DFT results

orthorhombic MoW2S9 (Cmmm) was studied in DFT-PBEsol, where its ΔEf equals -0.1 eV/atom.
HfZrO4 (P-4m2) was studied in GW (G0W0@LDA), where its calculated direct band gap equals 6.188 eV.
Within DFT-PBE, rhombohedral ordered Si0.5Ge0.3Sn0.2 (R3m) (biaxially strained by -0.75% in the (0001) plane) is found to have a cell length a of 4.050 angstrom, a lattice parameter c of 50.55 angstrom, a density of 4.133 g cm⁻³, an average nearest-neighbor distance ⟨dNN⟩ of 2.453 angstrom, a shortest center-to-vertex distance in the Sn coordination polyhedron of 2.573 angstrom and a longest Sn bond length in the first coordination shell of 2.622 angstrom.
Within PBE+D3(BJ), monoclinic InVN2Cl2 (Cm) (biaxially strained by -2% in the (100) plane) is found to have a cell length a of 17.28 angstrom, a lattice constant b of 3.261 angstrom, a lattice parameter c of 3.889 angstrom, a density of 4.010 g cm⁻³, an average nearest-neighbor distance ⟨dNN⟩ of 2.057 angstrom and a shortest center-to-vertex distance in the N coordination polyhedron of 1.644 angstrom.
B1 ScS (biaxially strained by +1% in the (001) plane) was studied in WC (remark: without LO-TO splitting), where its highest optical phonon frequency at Γ equals 328 cm-1.
Within GFN1-xTB (tight binding), orthorhombic ordered TiSe0.5S0.5 (Pmm2) (ε_biax = +3.6% in the (010) plane, all other strains zero) is found to have a calculated band gap of 0.0 eV.
monoclinic TiSiC2 (Cm) (at a pressure of 6 GPa) was studied in TPSS, where its electron band mass equals 1.52 m_0.
Within RPBE, tetragonal NaCuTiN2 (P-4m2) is found to have a calculated direct band gap of 1.467 eV.
fluorite CdF2 (Fm-3m) (-1.5% uniaxial strain along [110]) was studied in GW (G0W0@PBE), where its calculated direct band gap equals 6.131 eV. As measured, unstrained CdF2 (Fm-3m) has a smallest direct gap of 8.7 eV.
Within DFT (LDA), WSSe (Cm) (-1.6% biaxial strain in the (100) plane) is found to have a hole effective mass (harmonic mean over directions) of 0.843 m_0.
hexagonal ordered Sr0.5Ca0.5O (P-6m2) was studied in DFT-PBE, where its hole effective mass (harmonic mean over directions) equals 0.828 m_0, its Voigt–Reuss–Hill shear modulus equals 45.56 GPa, its Young's modulus (Voigt–Reuss–Hill average) equals 116.5 GPa, its second-order elastic constant C11 equals 159.7 GPa and its second-order elastic constant C12 equals 66.46 GPa.
Within DFT-PBEsol, rhombohedral Na2GeWSe6 (R3) is found to have a density of 5.164 g cm⁻³, an average nearest-neighbor distance ⟨dNN⟩ of 2.526 angstrom, a cell length a of 6.688 angstrom, a lattice parameter c of 19.33 angstrom and an average distance from the Na site to its 6 nearest neighbors of 2.996 angstrom.
Within DFT-PBEsol, monoclinic ScGaAl2N4 (P2/m) is found to have a ΔEf of -1.2 eV/atom.
PbSi5C6 (P31m) was studied in GFN1-xTB (tight binding), where its bulk modulus B0 equals 186 GPa.
Within DFT-PBEsol, Li2CaGeO4 (I-42m) is found to have an electron band mass of 0.47 m_0.
rock-salt InAs (Fm-3m) was studied in WC, where its mean density of states in a window of roughly ±0.2 eV centred on EF equals 0.560 states/eV per atom, its mean Fermi speed equals 8.684 10⁵ m/s and its energy relative to wurtzite equals 119.3 meV/atom.
Within revPBE, orthorhombic HfZrTi2N4 (Pmmm) (biaxially strained by +2.4% in the (100) plane) is found to have a calculated band gap of 0.0 eV.
Within rev-vdW-DF2, MnFeP2S6 (C2) (+0.75% uniaxial strain along [010]) is found to have a longest S bond length in the first coordination shell of 2.054 angstrom and an average transverse strain of -0.158 %.
Within rev-vdW-DF2, trigonal PbWS2Te2 (P3m1) is found to have an atomic volume of 24 Å^3/atom.
triclinic NdFe3Co4O12 (P1) was studied in PBE+U, where its ΔEf equals -1.7 eV/atom.
Within MACE-MPA-0 (machine-learned potential), SnGe (P63mc) (-2.4% uniaxial strain along [0001]) is found to have a ΔE vs. the undeformed cell of 5.322 meV/atom and a uniaxial tensile stress (negative in compression) of -2.536 GPa.
tetragonal NiRu (P4/mmm) (at the lattice parameters of NiFe) was studied in WC, where its mean density of states in a window of roughly ±0.2 eV centred on EF equals 1.140 states/eV per atom, its mean Fermi speed equals 4.265 10⁵ m/s and its maximum atom-resolved spin moment equals 0.000 μ_B.
Within DFT (LDA), MnPtCuNi5 (Pmmm) is found to have a magnetization M of 0.7 Bohr magnetons per atom.
Sc2GaN3 (I4/mmm) (on the lattice of Sc2InN3) was studied in DFT-PBEsol, where its second-order elastic constant C33 equals 196.3 GPa, its second-order elastic constant C44 equals 140.6 GPa, its Poisson's ratio from the Hill-averaged bulk and shear moduli equals 0.189, its longitudinal sound velocity vl (polycrystalline) equals 7.681 km s⁻¹, its aggregate shear-wave velocity VS equals 4.755 km s⁻¹ and its elastic Debye temperature θD equals 687.9 K.